First-principles data

crystal  space group  theory  remark  formation energy [eV/atom]  experiment
LuSc2S3  P-3m1  r²SCAN+SOC  -  -2.13  -
S7Sn3TeZr  P3m1, #156  HSE06+D3(BJ)  doubtful: it includes the strain energy of another functional's geometry  -0.76  -
AgGa2LiS4  I-42m, #121  AM05  -  -0.71  -
Tl2Ga2STe3  P3m1  LDA  -  -0.22  -
Au4Mn  I4/m, #87  PBEsol  -  -0.06  -
AgHg2InS4  I-42m, #121  WC  -  -0.39  -
AgAl2Sc3Se8  R3m, #160  r²SCAN+D3(BJ)-ATM+SOC  -  -1.40  -
OTiY  P4/nmm, #129  rVV10  -  -2.01  -
C2Nb2TaTi  P3m1, #156  r²SCAN  -  -0.67  -
N6NbTa4V  P-6, #174  MACE-MPA-0 (machine-learned potential)  -  -0.96  -
IrPt4RuSc6  C2/m, #12  r²SCAN+SOC  doubtful: it includes the strain energy of another functional's geometry  -1.16  -
CInScTi2  P4/mmm, #123  RPA@r²SCAN  -  -0.62  -
MgMo2S4  Fd-3m, #227  PBEsol  -  -0.61  -
SeTe6Zn7  R3m, #160  LDA  -  -0.45  -
As2O8PtSr  C2/m, #12  SevenNet-l3i5+D3(BJ) (machine-learned potential)  -  -1.41  -
F4N2Ta  P-1, #2  rVV10  doubtful: the cell's symmetry or starting geometry may have kept it from a lower structure  -2.10  -
MgBr2  R-3m  LDA  -  -1.94  MgBr2 (P-3m1): formation enthalpy = -524.2 kJ/mol (powder, 298 K, solution calorimetry)
S4VW2  C2/m, #12  PET-OMat-S (machine-learned potential)  -  -0.64  -
Ge2O8SiSn  Immm, #71  PBEsol  -  -1.93  -
CaO6SrTi2  Imm2, #44  MACE-MPA-0 (machine-learned potential)  -  -3.28  -
NiPbZr2  P21/m, #11  MACE-MPA-0 (machine-learned potential)  doubtful: it relaxed to a cell whose proportions differ from the given one's by over 8%  -0.25  -
AlLaSe2  P21, #4  PBEsol  -  -1.34  -
Hg2Mg2Se3Te  P-4m2  PBEsol  -  -0.68  -
AgAlPdZr  F-43m, #216  MS1  doubtful: it includes the strain energy of another functional's geometry  -0.61  -